Simulation summary

GGA-PBEsol run on Y2TeSeH2 [P-6m2] finished: hole mass (harmonic mean over directions) = 0.180 m_e, shear modulus (Hill average) = 64.67 GPa, Young's modulus (Hill average) = 154.0 GPa, elastic constant C11 = 163.3 GPa, elastic constant C12 = 44.03 GPa
GGA-PBEsol run on InN6Sc2Y3 [C2/m] finished: lowest optical phonon at the zone centre (negative if imaginary) = -48.68 cm⁻¹
BEEF-vdW run on 1T-niobium ditelluride [P-3m1] (remark: without LO-TO splitting) finished: top optical phonon = 254 cm-1; vs experiment: NbTe2 (monoclinic distorted 1T, C2/m): highest zone-centre phonon 254.1 cm⁻¹ (Raman spectroscopy)
PET-OMAD-S+D3(BJ) (machine-learned potential) run on Br4KPdRb [Pmmm], +1.12% shear deformation between [001] and [100] finished: energy relative to the unstrained cell = 0.138 meV/atom, shear stress = 0.120 GPa
r²SCAN run on LiMgP [P63mc] finished: volume = 17.9 Å³/atom
AK13 run on CaSnN2 [I-42d] finished: hole mass (harmonic mean over directions) = 1.800 m_e
r²SCAN run on BaSb2O6 (barium antimonate) [Pbam] finished: mean electron mass = 0.29 m_e
GGA-PBEsol run on SrPbSb2O4Cl2 [Amm2] finished: lowest optical phonon at the zone centre (negative if imaginary) = 74.65 cm⁻¹, mean electronic relative permittivity = 5.046, long-wavelength refractive index (mean over directions) = 2.246